Within DFT-PBEsol, tetragonal GaPO$_4$ (gallium(III) phosphate) (space group I4$_1$/a) (at 6 GPa) is found to have a mean atomic volume of 10.1 A^3/atom. Experiment gives GaPO4 (P3121) at ambient pressure a volume of 12.74 Å³/atom (293 K, diffraction). Y2Co4In3 (space group P-3m1) was studied in PET-OMat-S (machine-learned potential), where its elastic tensor component C$_{44}$ equals 18.21 GPa, its polycrystalline Poisson's ratio ν (Hill average) equals 0.358, its polycrystalline P-wave velocity equals 4.071 km/s, its isotropic aggregate V$_S$ equals 1.914 km/s and its Θ$_D$ (elastic) equals 245.5 K. tetragonal Co$_8$Pt (space group I4/mmm) (+0.5% uniaxial strain along [110]) was studied in DFT-PBEsol, where its mean atomic volume equals 11.0 A^3/atom. Within PET-OMat-S (machine-learned potential), trigonal FeO$_6$PbTe (space group P$\bar{3}$1m) is found to have a mean atomic volume of 16.1 A^3/atom.